Computed values

[GGA-PBEsol] Zr3TaAl2C2 (P-3m1, trigonal): calculated electronic band gap = 0.00 eV
[rev-vdW-DF2] alpha-TiCl3, keeping the VCl3 lattice: total magnetic moment per atom = 0.25 Bohr magnetons per atom
[r²SCAN] Cr5B3 (I4/mcm, tetragonal), (001) biaxial strain, ε = -0.75%: atomic volume = 8.9 Å3/atom; vs experiment: unstrained Cr5B3 (I4/mcm): volume 9.91 Å³/atom (diffraction)
[optB88-vdW] BaAg2SnTeS2Se (P1) (remark: doubtful: it includes the strain energy of another functional's geometry): enthalpy of formation = -0.75 eV per atom
[WC] ordered Ba0.5Ca0.5N2 (C2, monoclinic): calculated electronic band gap = 0.00 eV
[r2SCAN+D3(BJ)] C6H14N4O6 (P21/c, monoclinic): atomic volume = 8.4 Å3/atom; vs experiment: volume 9.47 Å³/atom (300 K, diffraction)
[GGA-PBEsol] NbTiCo10 (R-3, rhombohedral): density of states within about 0.4 eV of the Fermi energy = 1.228 states/eV per atom, DOS spin polarization near E_F = -33.84 %, maximum local spin moment = 1.302 μB
[MACE-MPA-0 (machine-learned potential)] BaRu3Cu2 (P6/mmm): bulk modulus B = 111 GPa